| Compound | Symmetry | System | Functional | Remark | Calculated band-gap energy [eV] | measured |
|---|---|---|---|---|---|---|
| Fe2Ge | - | (110) slab, approximately 11 Å thick, with Mn on the outermost Fe sites | BEEF-vdW | - | 0.00 | - |
| Pd2Au3CuSn6(10-10) surface | P-3m1 | 7.2 Å slab | r2SCAN meta-GGA | - | 0.00 | - |
| CoAu3Cu2Sn6(1 0 0) surface | C2/m | 13.0 Å slab | r2SCAN+rVV10 | - | 0.00 | - |
| Rh8Co(0 0 1) surface | I4/mmm | 5.6 Å slab | r2SCAN meta-GGA | not the ground state | 0.00 | - |
| ZrTe2 | P63mc | 2D form, 1 ML | HSE12s | - | 0.00 | - |
| AgTl2CrCl6 | C2/m | - | r2SCAN meta-GGA | - | 1.63 | - |
| Ti4SnN2O(11-20) surface | P-6m2 | 4.6 Å slab | DFT-LDA | - | 0.00 | - |
| In3Ga2Te5 | I4/mmm | - | HSEsol | - | 0.00 | - |
| LaInO(1 0 0) surface | P4/nmm | 4.0 Å slab | HSE06 hybrid DFT | - | 0.00 | - |
| Sc6ZnBi2 | P-62m | (10-10) surface, 13.5 Å film | HSE06 hybrid DFT | - | 0.00 | - |
| Cd5SeTe4(1 0 0) surface | I-4m2 | 6.8 Å slab | HSE03 | - | 1.90 | bulk Cd5SeTe4 (alloy, F-43m): band gap 1.43 eV (photoluminescence) |
| Ca2Ti3PbO10 | P-1 | - | M08-HX | - | 7.10 | - |